Hf1 Se1 Te1, two-dimensional structure by WC → work function φ 4.83 eV
Li, (110) film, about 10 Å thick, with Na for the outermost Li by r²SCAN → work function φ 3.22 eV
Ag3 Ti1 (Pm-3m), (111) face, slab thickness = 7.1 Å by GGA-PBEsol → work function φ 4.29 eV
Ga1 P1 Ru2 (P21), (100) face, slab thickness = 9.4 Å by GGA-PBE → work function φ 4.59 eV
Se2 Te2 Ti1 Zr1, two-dimensional structure by GGA-PBE (remark: doubtful) → work function φ 4.97 eV
AlB2-type NbB2 (P6/mmm), (11-20) surface, 9.3 Å film by WC → work function φ 4.62 eV; vs experiment: NbB2 (P6/mmm): work function 3.65 eV (probably effective work function, type uncertain, thermionic emission)
Mn2 Se1 Te1 (P4mm), two-dimensional structure, 3L by rev-vdW-DF2 (remark: doubtful) → work function φ 4.25 eV
Mo1 N2 Zr1 (P-6m2), (11-20) face, slab thickness = 7.3 Å by GGA-PBEsol → work function φ 2.88 eV
tungsten, (110) face, slab thickness = 11.2 Å by vdW-DF-cx → work function φ 4.94 eV; vs experiment: work function 5.3 eV (single crystal, (110) face, approximate consensus of macroscopic specimens)
CoPdNi (I4mm), (110) surface, 3.7 Å film by GGA-PBEsol → work function φ 4.99 eV
germanium disulfide, substitutional In on the Ge site in a sheet, In doping level: 25% by LDA → work function φ 5.85 eV
Pb4 Pt1 (P4/nbm), (100) face, slab thickness = 10.0 Å by GGA-PBEsol → work function φ 3.97 eV
AgCu6 (C2/m), (001) surface, 17.2 Å film by GGA-PBEsol → work function φ 4.43 eV
Ag3 Au1 (P63/mmc), (0001) face, slab thickness = 9.6 Å by GGA-PBE → work function φ 4.56 eV
Ni1 Pt1, slab cut parallel to the (110) plane, roughly 8 Å in thickness, corresponding to a {100} face of the cubic parent by GGA-PBEsol → work function φ 5.38 eV
As3 Mg2 Sn2 (R3m), (11-20) face, slab thickness = 4.1 Å by GGA-PBE → work function φ 4.69 eV
Zr2NiZnAl2 (C2/m), (010) surface, 7.6 Å film by vdW-DF-C09 → work function φ 3.75 eV
Si2 Ta1 Ti1, slab cut parallel to the (100) plane, ≈10-Å-thick layer, indices in the ordered crystal's lattice basis by PBE+rVV10L → work function φ 4.17 eV
Cr2 N2 Nb1 W1 (P4/nmm), (100) face, slab thickness = 7.5 Å by GGA-PBE (remark: doubtful) → work function φ 4.28 eV
Heusler MnFe2Si, (110) face, slab thickness = 5.8 Å by GGA-PBEsol → work function φ 4.89 eV
CuSnO2 (P4mm), sheet, 2 layers by r2SCAN+D3(BJ) (remark: doubtful) → work function φ 5.21 eV
L12 Fe3Pd (Pm-3m), (111) face, slab thickness = 8.6 Å by r²SCAN → work function φ 4.75 eV
Pd1 Pt1 Te4 (P21/c), (001) face, slab thickness = 13.3 Å by GGA-PBEsol → work function φ 4.60 eV
Pd1 Si1 Ti4 (P-6m2), (11-20) face, slab thickness = 6.7 Å by GGA-PBE → work function φ 4.12 eV
Ag2 Y1 (I4/mmm), (100) face, slab thickness = 5.4 Å by GGA-PBE → work function φ 3.58 eV
TiMoC (I-4m2), (100) surface, 8.5 Å film by r²SCAN → work function φ 4.00 eV
Ge1 Si1 Ti1 (Fdd2), (110) face, slab thickness = 10.6 Å by r²SCAN → work function φ 4.29 eV
NiGe, (100) film, about 8 Å thick by GGA-PBE → work function φ 4.45 eV
Os (P63/mmc), (10-10) surface, 14.2 Å film by rev-vdW-DF2 → work function φ 4.85 eV; vs experiment: work function 5.34 eV (single crystal, (10-10) face)
L12 Fe3Pt, (111) face, slab thickness = 8.5 Å by GGA-PBE → work function φ 4.92 eV
Ga1 In3 S1 Se3, substitutional Pb on the In site (next to 1 In, 1 S and 2 Se) in a sheet, Pb doping level: 16.7% by rev-vdW-DF2 → work function φ 4.74 eV
niobium diselenide (P63/mmc), two-dimensional structure, 3L by GGA-PBE → work function φ 5.66 eV; vs experiment: NbSe2 (P63/mmc): work function 5.9 eV